DFT results

At the hybrid DFT (HSE06) level, EuCdGeSe₄ (Ama2) shows a V/N of 28 Å³ per atom.
According to DFT (r2SCAN), hercynite (FeAl₂O₄) has an elastic stiffness constant C33 of 280 GPa.
Measurements on LuFe2 (Fd-3m) find a = 7.217 Å. At the BEEF-vdW level, C15 LuFe₂ shows a lattice parameter along the a axis of 7.221 Å.
At the r2SCAN+rVV10 level, W5Si3-type Cr₅Si₃ (remark: in its own antiferromagnetic order) shows a magnetic moment of 0.0 Bohr magnetons per atom.
At the vdW-DF3-opt2 level, cubic BaZrO₃ shows an elastic stiffness constant C33 of 317 GPa, an elastic stiffness constant C44 of 86.8 GPa and an elastic stiffness constant C66 of 86.8 GPa.
As measured, NdPO4 (P21/c) has b = 6.95 Å (diffraction, on the paper's own axes). At the revPBE+D3 level, NdPO₄ (P2₁/c) shows a lattice parameter along the a axis of 6.430 Å, a b of 6.995 Å, a cell length c of 8.175 Å and an angle between the a and c axes of 126.25 deg.
According to MS2, Nd₃Ni₁₃B₂ (P6/mmm) has a formation enthalpy of -0.3 eV atom⁻¹.
Experiment gives V3Ge (Pm-3n) a C11 of 286.6 GPa (A15, single crystal, 77 K) and a C12 of 113.3 GPa (A15, single crystal, 77 K). At the optB86b-vdW level, A15 V₃Ge shows an orientation-averaged shear modulus G of 46.2 GPa, an isotropic Young's modulus of 128 GPa, a Poisson coefficient ν in the isotropic approximation of 0.390, an elastic stiffness constant C11 of 250 GPa, an elastic stiffness constant C12 of 166 GPa and an elastic stiffness constant C13 of 166 GPa.
At the revPBE level, GdFe3(BO3)4 (R32) shows a Gd spin magnetic moment ms of 6.83 Bohr magnetons and a Fe spin magnetic moment ms of 3.82 Bohr magnetons.
According to HSE06+D3, natisite-type Li₂TiGeO₅ has a formation enthalpy of -2.5 eV atom⁻¹.
In the lab, Nb3Br8 (R-3m) shows a = 7.08, c = 38.975 Å (diffraction). At the MS2 level, β-Nb₃Br₈ shows a lattice parameter along the a axis of 7.105 Å and a cell length c of 41.339 Å.
According to vdW-DF3-opt2, kagome-staircase Ni₃V₂O₈ has a formation enthalpy of -1.8 eV atom⁻¹.
According to hybrid DFT (HSE06), Ba₂V₄Te₃O₁₈ (C2/c) (structure relaxed at the r²SCAN level) has a calculated band-gap energy of 4.2 eV.
When SrF2 (Fm-3m) is measured, the formation enthalpy is -4.2048 eV/atom (cubic, 298 K). At the DFT (r2SCAN) level, cubic SrF2 (Fm-3m) shows a formation enthalpy of -4.2 eV atom⁻¹.
According to DFT (LDA), perovskite KCuF₃ (I4/mcm) has a formation enthalpy of -2.3 eV atom⁻¹.
Measurements on MnPd (Pm-3m) find a volume of 15.63 Å³/atom (diffraction). At the r2SCAN+D4 level, MnPd (Pm3̄m) shows a V/N of 15 Å³ per atom.
According to rVV10, CsOH (Cmc21) has a V/N of 18 Å³ per atom.
At the LAK level, KInS2 (C2/c) shows a formation enthalpy of -1.2 eV atom⁻¹.
At the RPBE level, inyoite (CaB₃O₃(OH)₅·4H₂O) (remark: it relaxed far from the starting structure) shows a lattice parameter along the a axis of 8.609 Å, a b of 12.845 Å, a cell length c of 11.031 Å and an angle between the a and c axes of 112.59 deg.
At the DFT (r2SCAN) level, PbFeO(BO3) (Pnma) shows a formation enthalpy of -1.9 eV atom⁻¹.
In the lab, K2Ca(CO3)2 (R-3m) shows a bulk modulus of 48.8 GPa (single crystal, 298 K, single-crystal synchrotron XRD in helium to 6 GPa). According to PBE0, buetschliite (K₂Ca(CO₃)₂) has a bulk modulus B of 45 GPa.
In the lab, La3Te4 (I-43d) shows a Debye temperature of 205 K (calorimetric, low-temperature heat capacity). According to r2SCAN+D3, Th3P4-type La₃Te₄ has a longitudinal wave velocity vl of 3.64 km s⁻¹, a transverse sound velocity of 1.92 km s⁻¹ and a T_Debye of 201 K.
Measurements on RbBr (Fm-3m) find a band gap of 7.7 eV (single crystal). At the G₀W₀@PBE level, B1 RbBr (r2SCAN+rVV10 optimized structure) shows a calculated band-gap energy of 7.1 eV.
At the vdW-DF2 level, Cs2HgSe2 (Pbam) shows a formation enthalpy of -0.9 eV atom⁻¹.
At the MS2 level, Cd₄As₂Br₃ (Pa3̄) shows a calculated band-gap energy of 1.4 eV.
At the r2SCAN-L level, Mo₅Ge₃ (P6₃/mcm) shows a V/N of 15 Å³ per atom.
Experimentally, LuPd (Pm-3m) has a volume of 19.91 Å³/atom (diffraction). At the DFT-PBE level, CsCl-type LuPd (Pm-3m) shows a V/N of 20 Å³ per atom.
When CsDyCdSe3 (Cmcm) is measured, the band gap is 2.57 eV (single crystal, (010) face). According to r2SCAN0, CsDyCdSe₃ (Cmcm) (remark: 4f levels left out) has a calculated band-gap energy of 4.1 eV.
When La2Ti2O7 (P21) is measured, the static permittivity is 47 ((110) layered perovskite, at microwave frequency). At the revPBE+D3 level, monoclinic La₂Ti₂O₇ shows a static dielectric constant ε0 of 59.
As measured, Cu2ZnSnSe4 (I-42m) has a volume of 22.93 Å³/atom (diffraction). According to B3LYP, Cu₂ZnSnSe₄ (I4̄2m) has a V/N of 25 Å³ per atom.
At the PBE+U level, cubic perovskite RbCoF₃ (remark: the highest polar mode's) shows a zone-center transverse-optic mode frequency ωTO of 336 1/cm.
Measurements on CdSiAs2 (I-42d) find a band gap of 1.55 eV (chalcopyrite, 298 K, direct). According to PBEsol with ACBN0's U's, chalcopyrite CdSiAs₂ (structure relaxed at the r²SCAN level) has a calculated band-gap energy of 1.2 eV.